DFT (r2SCAN) gives monoclinic magnesium tungstate (-1% biaxial strain in the (001) plane) a cell volume per atom of 11 Å³ per atom. As measured, unstrained MgWO4 (P2/c) has a volume of 11.00 Å³/atom (diffraction).

GW (G₀W₀@PBE) predicts that Li2TlAsI6 (R-3) (+1% uniaxial strain along [0001]) has a computed smallest direct gap of 3.006 eV.

PET-MAD-S 1.6+D3(BJ) (machine-learned potential) gives BiKO2 (C2/c, monoclinic) (+2% biaxial strain in the (010) plane) a cell volume per atom of 19 Å³ per atom. In the lab, unstrained BiKO2 (C2/c) shows a volume of 18.92 Å³/atom (diffraction).

DFT-PBEsol predicts that La3O4Cl (P4/mmm, tetragonal) has a cell volume per atom of 19 Å³ per atom.

DFT-PBEsol predicts that MnCr3Hf2 (R-3m, rhombohedral) has a lowest optical-branch frequency at the BZ center (negative for an imaginary mode) of 160.8 cm⁻¹.

MS2 gives BeLiP (P-6m2, hexagonal) a N(E) within ~0.2 eV of E_F of 0.061 states/eV per atom.

DFT (r2SCAN) gives LaPbSbO6 (P312) an effective mass of electrons of 0.51 m_0.

HISS gives Sn3Ge2Si3 (P3m1, trigonal) (remark: without LO-TO splitting) a highest optical phonon frequency at Γ of 395 cm⁻¹.

PBEsol+SOC gives CuNi2Co (R-3m, rhombohedral) a N(E) within ~0.2 eV of E_F of 1.095 states/eV per atom, a largest local magnetic moment (spin contribution) of 1.661 μ_B and a magnitude of the largest atomic orbital magnetic moment of 0.078 μ_B.

rVV10 predicts that Zr2Te4SeS (Pm, monoclinic) has a Hill shear modulus of 22.63 GPa, a Young's modulus (Voigt–Reuss–Hill average) of 56.55 GPa, an energy of mixing ΔE_mix (reference states: ZrTe2S and ZrTe2Se, both in space group P21/m) of 2.520 meV per atom and a Hill-averaged Poisson ratio of 0.249.

DFT-PBEsol predicts that Mo2Nb3 (I4/mmm, tetragonal) has an ab-plane ρ × λ of 6.096 10⁻¹⁶ Ω m², a ρλ product along [001] of 8.281 10⁻¹⁶ Ω m², a Hill-averaged Poisson ratio of 0.345, a longitudinal sound velocity v_l (polycrystalline) of 5.849 km s⁻¹, a transverse sound velocity v_t of the polycrystalline aggregate of 2.845 km s⁻¹ and a Θ_D (elastic) of 373.7 K. In experiments on Nb0.6Mo0.4 (alloy, bcc, Im-3m), the Debye temperature is 371 K (calorimetric).

PET-MAD-S 1.6 (machine-learned potential) gives BaTeI (Immm, orthorhombic) a cell volume per atom of 45 Å³ per atom.